Computed values

Crystal  Symmetry  Case  expt.  Functional  Result
BaMg₄Si₂  P4₂/mnm, no. 136  -  -  r2SCAN meta-GGA  G 33 GPa; Young's modulus 81 GPa
Bi2CuO4  P4/ncc  -  volume = 14.96 Å³/atom (30 K, diffraction)  r²SCAN+U  average volume per atom 15 Å3/atom
molybdenum triboride (MoB₃)  R3̄m, no. 166  -  -  a learned potential, Reuss's bound at 300 K, on a structure that the potential relaxed and DFT didn't  MLFF Reuss bound on the bulk modulus at T = 300 K 267.5 GPa
Zr₂Fe₃Si  P6₃/mmc, no. 194  -  -  r2SCAN meta-GGA  maximum local magnetic moment 2.23 μ_B; net magnetization 0.59 T; unsigned degree of spin polarisation at E_F 31 %; magnetic energy difference ΔE = E_other − E_FM (lowest-energy other order) 9 meV per magnetic atom
BaIn2Te4  Cccm  -  -  r²SCAN+rVV10  G 14 GPa; Young's modulus 36 GPa
Sr₃CoGaO₆  R3̄c, no. 167  no spin  -  r2SCAN meta-GGA  G 74.4 GPa; Young's modulus 188 GPa
Al₂CS  I4̄2d, no. 122  -  -  DD-r²SCANH  theoretical electronic band gap 3.0 eV
Zr30Nb6C36N  Cm  no spin  -  r2SCAN meta-GGA  mass density 6.71 g cm⁻³; E_coh 7.61 eV/atom; N(E_F) 0.202 per eV per atom
Ti₄PdCu  Cmmm, no. 65  -  -  r2SCAN meta-GGA  mass density 6.39 g cm⁻³; decomposition energy (negative if stable) 10 meV per atom; E_coh 4.73 eV/atom; N(E_F) 0.60 per eV per atom
Bi₃AsTe₆  R3m, no. 160  -  -  r²SCAN+rVV10  average volume per atom 33 Å3/atom
ScNbC₂  R3̄m, no. 166  -  -  r2SCAN meta-GGA  α_V/3 at 300 K (r2SCAN, full QHA) 7.3 ppm/K; fraction of the positive contribution to thermal expansion canceled by modes with negative Grüneisen parameters at 300 K (r2SCAN) 0.00 %
BaSi₄O₉  P6̄c2, no. 188  face: (1 1 2)  -  a learned potential, on slabs that it relaxed and DFT didn't  mean surface energy γ of the equilibrium morphology (slabs relaxed by ML force field, not by DFT) 1.339 J m-2; relative area of the predominant {hkl} family on the equilibrium crystal shape (ECS), from MLIP-optimized slabs without DFT reoptimization 85 %; flatness of the Wulff construction from slabs optimized with a machine-learned interatomic potential and not with DFT 1; Wulff shape elongation (MLIP-relaxed slabs, no DFT relaxation) 1.02; equilibrium morphology sphericity (slabs optimised by ML potential, not by DFT) 0.92; proportion of the equilibrium habit covered by {112} faces, based on MLP-relaxed slabs without DFT re-relaxation 85 %
Zn₂Sn₂SbP₃  C2, no. 5  Cl interstitial defect (Clᵢ)  -  r²SCAN+rVV10, against HSE06's band edges  donor transition level below the conduction band minimum 0.42 eV; acceptor level above the VBM 1.04 eV; depth of the deepest CTL from the closest band edge 0.42 eV
tantalum triselenide (TaSe₃)  P2₁/m, no. 11  (201̄) surface plane  -  r²SCAN+D4  work function φ 5.4 eV
VCrCo₆  P6̄m2, no. 187  -  -  r2SCAN meta-GGA  average volume per atom 11 Å3/atom
RhMo₇Se₁₆  P1, no. 1  -  -  r²SCAN+rVV10  G 28 GPa; Young's modulus 70 GPa